First-principles data

Crystal, Symmetry, Case, Functional, Remark, Result, experimental value
chalcopyrite lithium indium telluride, -, -, r²SCAN+rVV10, -, heat of formation -0.75 eV/atom, -
BrInSb2Se4, C2/m, after r2SCAN+rVV10 structural relaxation, CAM-B3LYP, -, calculated direct gap Eg^dir 4.01 eV, band gap 1.35 eV (UV-vis diffuse reflectance)
yttrium scandium aluminum garnet, Ia-3d, -, r²SCAN, -, heat of formation -3.72 eV/atom, -
K2Au2SnS4, P-1, on the r2SCAN+rVV10 structure, CAM-B3LYP, -, calculated band gap 5.37 eV, band gap 2.78 eV
rock-salt SrSe, Fm-3m, -, RPBE, -, zone-center TO phonon frequency 117 cm^-1, zone-centre TO phonon 141 cm⁻¹
Mg2Pb, Fm-3m, -, HSE06, -, cell volume per atom 26.6 Å^3/atom, "volume 26.38 Å³/atom (293 K, diffraction)"
chromic oxide, R-3c, -, HSE06+D3, -, compression modulus 249 GPa, "bulk modulus 238 GPa (eskolaite, isothermal)"
Rb2Zn3(SeO3)4, P21/c, -, rev-vdW-DF2, -, lattice parameter a 14.299 angstrom; lattice constant b 6.970 angstrom; c 14.722 angstrom; angle between the a and c axes 93.87 deg, -
CuMnO2, C2/m, -, AM05, -, m_spin(Mn) 3.05 Bohr magnetons, "ordered moment 3.03 μB (for Mn, 4 K, neutron powder diffraction)"
Al3Pd2Sm, P6/mmm, -, MS2, -, longitudinal elastic wave velocity 5.49 km/s; transverse elastic wave velocity 3.07 km/s; characteristic Debye temperature Θ 391 K, -
Ag2In2GeSe6, Cc, -, r²SCAN0, -, lattice parameter a 12.841 angstrom; lattice constant b 7.596 angstrom; c 12.778 angstrom; angle between the a and c axes 109.28 deg, "a = 12.692, b = 7.492, c = 12.644 Å (on the paper's own axes)"
chalcostibite copper antimony disulfide, -, -, LDA, "of the electrons alone, at long wavelengths", refraction index 3.96; refractive index anisotropy (Δn) 0.205, -
alpha-Ti, P63/mmc, -, r²SCAN+rVV10, -, longitudinal elastic wave velocity 6.43 km/s; transverse elastic wave velocity 3.42 km/s; characteristic Debye temperature Θ 441 K, "longitudinal speed of sound 6100 m/s, or 6.1 km/s (typical value), transverse speed of sound 3.12 km/s, Debye temperature 420 K (compiled low-temperature limit)"
rutile ferrous fluoride, -, -, optB88-vdW, -, lattice parameter a 4.678 angstrom; c 3.347 angstrom, a = 4.694 Å
zinc-blende CdTe, F-43m, -, HSE06, -, heat of formation -0.59 eV/atom, "formation enthalpy -92.5 kJ/mol (single crystal, 298 K)"
Co3S4, Fd-3m, -, optB88-vdW, -, m_spin(Co) 0.60 Bohr magnetons, -
L12 IrMn3, Pm-3m, -, vdW-DF3-opt2, -, net magnetization 0.32 μB per atom, -
Mn3S12Sb4Sm2, C2/m, r2SCAN-optimized structure, r²SCAN0, 4f levels left out, calculated band gap 2.46 eV, optical gap 1.5 eV
Cs2HgSe2, Pbam, -, r²SCAN+D3, -, cell volume per atom 40.5 Å^3/atom, "volume 39.83 Å³/atom (100 K, diffraction)"
marcasite-type ruthenium diarsenide, Pnnm, r2SCAN-optimized structure, CAM-B3LYP, -, calculated band gap 3.33 eV, "band gap 0.69 eV (powder, temperature-dependent resistivity)"
orpiment (As2S3), P21/c, on the r2SCAN+rVV10 structure, HSE06, -, calculated band gap 2.73 eV, band gap 2.5 eV (monoclinic)
CrOCl, Pmmn, on the r2SCAN+U+rVV10 structure, HLE17, -, calculated band gap 1.30 eV, band gap 2.8 eV
spinel MnCr2S4, Fd-3m, -, rVV10, -, heat of formation -0.75 eV/atom, -
half-Heusler titanium nickel tin, -, -, OFR2, -, compression modulus 142 GPa, bulk modulus 124.9 GPa
A15 trichromium silicide, -, -, r²SCAN, -, lattice parameter a 4.506 angstrom, a = 4.56 Å (cubic)
B1 sodium fluoride, -, -, AM05, -, lattice parameter a 4.683 angstrom, a = 4.629 Å (rock salt)
orthorhombic antimony(III) sulfide, -, after r2SCAN+rVV10 structural relaxation, RPA, -, cohesive energy per atom 3.04 eV/atom, cohesive energy 3.12 eV per atom (heats of formation)
stannite CZGSe, -, -, PBE0, -, calculated direct gap Eg^dir 1.51 eV, "Cu2ZnGeSe4 (I-4): band gap 1.38 eV (powder, diffuse reflectance)"
cubic cesium lead trichloride, -, -, HSEsol, -, G_iso 10.3 GPa; orientation-averaged Young's modulus 27.3 GPa; aggregate Poisson's ratio 0.319; c11 59.1 GPa; c12 8.1 GPa; c13 8.1 GPa, "shear modulus 5.67 GPa (cubic perovskite, single crystal, 323 K, isotropic Hill average from single-crystal elastic constants, ultrasonic pulse), Poisson's ratio 0.373 (cubic perovskite, 323 K, Hill average of single-crystal constants, pulse ultrasonic elastic constants)"
rock-salt rubidium fluoride, -, -, rev-vdW-DF2, -, zone-center TO phonon frequency 157 cm^-1, zone-centre TO phonon 156 cm⁻¹ (infrared reflectivity oscillator fit)
CsCl-type nickel titanium, -, -, vdW-DF-cx, -, cell volume per atom 13.2 Å^3/atom, TiNi (P21/m): volume 13.70 Å³/atom (diffraction)
BaEu2O5Zn, Pnma, -, r²SCAN+D4, -, heat of formation -2.81 eV/atom, -